Computed values

B$_{3}$N$_{2}$As (#156) by PET-OMat-S (machine-learned potential) -> mean atomic volume 8 A^3/atom
HfS2O6 (Pa-3) by MACE-MPA-0 (machine-learned potential) -> lowest optical-branch frequency at the BZ center (negative for an imaginary mode) 54.80 cm⁻¹
W$_{2}$Ta$_{2}$Ge$_{3}$Si$_{5}$ (#6) by r2SCAN -> N(E) within ~0.4 eV of E$_{F}$ 0.240 states/eV per atom
wurtzite ZnTe by optB88-vdW -> bulk modulus 44 GPa [observed: ZnTe (zincblende, F-43m): bulk modulus = 52.8 GPa (low-temperature limit)]
LuRh$_{2}$As$_{2}$ (lutetium rhodium arsenide) (#129) by MACE-MPA-0 (machine-learned potential) (remark: doubtful: it relaxed to a cell whose proportions differ from the given one's by over 8%) -> enthalpy of formation -0.8 eV atom⁻¹
Al$_{4}$As$_{3}$Sb (#160), at 4 GPa by GFN1-xTB (tight binding) -> mean atomic volume 21 A^3/atom
AlB$_{2}$N$_{3}$ (#8), +2% uniaxial strain along [001] by GW (G0W0@PBE) -> theoretical VBM–CBM gap 4.3 eV
TiNbVN$_{3}$ (titanium niobium vanadium nitride) (#44) by PBE -> mean atomic volume 10 A^3/atom
Al$_{2}$PBr (#166), at 1 GPa by PBE -> ΔV/V$_{0}$ -2.008 %
BN (#42), +2.4% uniaxial strain along [100], other dimensions held by LDA (VWN) -> hole conductivity effective mass (directional harmonic mean) 0.903 mₑ
Al$_{8}$Se$_{5}$S$_{3}$ (#156), on the lattice of Ga8Se5S3 by r2SCAN+D3(BJ) -> hole conductivity effective mass (directional harmonic mean) 0.518 mₑ
PtZrP$_{2}$ (platinum zirconium phosphide) (#129) by SevenNet-0 (machine-learned potential) -> enthalpy of formation -0.8 eV atom⁻¹
Ag$_{5}$Cl$_{3}$I$_{2}$ (#71), +1% biaxial strain in the (001) plane by GFN1-xTB (tight binding) -> mean atomic volume 25 A^3/atom
GaScAl$_{2}$O$_{6}$ (gallium scandium aluminum oxide) (#44) by PBEsol -> theoretical VBM–CBM gap 2.7 eV
Zr$_{3}$TiS$_{8}$ (zirconium titanium sulfide) (#38), at 1.5 GPa by PBE -> unit-cell parameter a 4.299 Å, unit-cell parameter b 8.775 Å, length of lattice vector c 12.60 Å, ρ$_{calc}$ 4.040 g/cm^3, average nearest-neighbour interatomic distance 2.507 Å, min. Ti–1NN distance 2.431 Å
SrV$_{2}$C$_{2}$ (strontium vanadium carbide) (#99), spins alternating (100) planes by PBE -> theoretical VBM–CBM gap 0.0 eV
Hf$_{2}$Co$_{3}$Pt$_{3}$B$_{2}$ (hafnium cobalt platinum boride) (#99) by PBE -> mean atomic volume 13 A^3/atom
NdS (Fm-3m), +2.4% uniaxial strain along [001] by SCAN -> net spin moment 1.8 μB per atom
HfAsI (P3m1), -1% biaxial strain in the (0001) plane by PET-OMAD-S+D3(BJ) (machine-learned potential) -> strain energy per atom 1.778 meV/atom, mean in-plane stress (negative in compression) -1.145 GPa
SnCdTe$_{2}$ (tin cadmium telluride) (#166) by PBEsol -> mean atomic volume 29 A^3/atom
Bi$_{4}$Ti$_{3}$O$_{12}$ (bismuth titanium oxide) (#12) by PET-OMat-S (machine-learned potential) -> mean atomic volume 13 A^3/atom [observed: Bi4Ti3O12 (Fmmm): volume = 12.97 Å³/atom (diffraction)]
ScAlO$_{3}$ (scandium aluminum oxide) (#161), +1.6% biaxial strain in the (0001) plane by PET-MAD-S 1.6 (machine-learned potential) -> mean atomic volume 10 A^3/atom [observed: unstrained ScAlO3 (Pnma): volume = 9.30 Å³/atom (diffraction)]
Hf$_{2}$ZrSiO$_{8}$ (#44) by PBE (remark: doubtful: it includes the strain energy of another functional's geometry) -> enthalpy of formation -3.1 eV atom⁻¹
CuGaI$_{4}$ (copper gallium iodide) (#10) by MACE-MPA-0+D3(BJ) (machine-learned potential) -> lowest optical-branch frequency at the BZ center (negative for an imaginary mode) 21.35 cm⁻¹
Ti$_{2}$V$_{2}$Si$_{3}$Pd (#47) by PBEsol -> enthalpy of formation -0.5 eV atom⁻¹
Ge$_{2}$CO$_{2}$ (#119), -1% biaxial strain in the (001) plane by PBE+D3 -> strain energy per atom 2.207 meV/atom, mean in-plane stress (negative in compression) -2.814 GPa
Na$_{2}$Tl$_{2}$PBr (#99) by LDA -> lowest optical-branch frequency at the BZ center (negative for an imaginary mode) -47.55 cm⁻¹
InTlClBr (#99), +2% uniaxial strain along [001] by PBE -> mean atomic volume 32 A^3/atom
hcp Hf (#194) by PET-OMat-S (machine-learned potential) -> Hill shear modulus 58.41 GPa, Hill-averaged Young's modulus 148.0 GPa, C$_{11}$ 181.1 GPa, C$_{12}$ 59.33 GPa, C$_{13}$ 65.88 GPa, C$_{33}$ 211.6 GPa [observed: shear modulus = 55.8 GPa (single crystal, Hill average of measured single-crystal constants), Young's modulus = 138 GPa (hcp), C11 = 181 GPa (hexagonal, single crystal, 298 K), C12 = 77.2 GPa (α, hcp, single crystal, 298 K, adiabatic), C13 = 66 GPa (hexagonal, single crystal, 298 K), C33 = 196.9 GPa (hcp, single crystal, 298 K, contains 4.1 mass% Zr)]
CdSrPF (#129) by PBE -> theoretical minimum direct band gap 1.209 eV
FeNbO4 (F222) by r2SCAN+rVV10 -> net spin moment 0.0 μB per atom
MoW$_{3}$S$_{4}$Se$_{4}$ (#156), -2% biaxial strain in the (0001) plane by PBE+D3(BJ) -> unit-cell parameter a 3.148 Å, length of lattice vector c 25.05 Å, ρ$_{calc}$ 8.432 g/cm^3, average nearest-neighbour interatomic distance 2.448 Å, min. S–1NN distance 2.391 Å, longest S–X distance (X = first-shell neighbor) 2.407 Å